Computed values

Task: estimate the PBEsol result for Cs3Cd2PbF9 (P-3m1).
Answer: cell volume per atom 19.2 Å3/atom

Q: What does PBEsol give for NbWMo2 (Cmmm)?
A: The cell volume per atom is 15.9 Å3/atom.

Task: estimate the PET-OMAD-S (machine-learned potential) result for Cd4TeSe2S (P-42m).
Answer: cell volume per atom 28.7 Å3/atom

Q: What does LDA give for Li2NaAgS2 (P-4m2)?
A: The cell volume per atom is 17.4 Å3/atom.

Q: What does rev-vdW-DF2 give for HfSeTe (P3m1)?
A: The cell volume per atom is 27.4 Å3/atom.

Q: What does PBEsol give for IrCu5 (C2/m)?
A: The cell volume per atom is 11.9 Å3/atom.

Q: What does PBE give for Be4SeS3 (P-43m)?
A: The cell volume per atom is 15.2 Å3/atom.

As measured, ZnSe (P63mc) has a volume of 22.39 Å³/atom (diffraction).
Task: estimate the r2SCAN result for hexagonal zinc(II) selenide.
Answer: cell volume per atom 22.8 Å3/atom

Q: What does SevenNet-0+D3(BJ) (machine-learned potential) give for HfSSe (P3m1)?
A: The cell volume per atom is 22.5 Å3/atom.

Q: What does PBEsol give for Ti3MoN2 (Imm2)?
A: The cell volume per atom is 12.2 Å3/atom.

Task: estimate the PBEsol result for PdNi3 (P21/m).
Answer: cell volume per atom 11.5 Å3/atom

Task: estimate the PET-OMat-S (machine-learned potential) result for Zn4CdSSe2Te2 (Cm).
Answer: cell volume per atom 26.4 Å3/atom